Calculations on BiMgN₄SbZn (Pc) with mTASK yield an absorption edge at α = 10 μm⁻¹ of 2.443 eV, a reflectance (589 nm) of 24.97 %, a real part of the complex refractive index at 589 nm of 2.998, a k (589 nm) of 0.002, a real part of the complex refractive index at 193 nm of 2.138 and a k (193 nm) of 1.259.

Calculations on indium (R3̄m) with GGA-PBEsol yield a calculated VBM–CBM gap of 0.00 eV. Experiment gives In (I4/mmm) a band gap of 0 eV (a metal, no gap).

With r²SCAN, we obtain for HgZnSSe (Cm) a ΔEf of -0.53 eV atom⁻¹.

With r²SCAN, we obtain for AlO₆ScZn₃ (R3m) (at 1.5 GPa) a reciprocal of the direction-averaged inverse hole effective mass of 1.196 mₑ.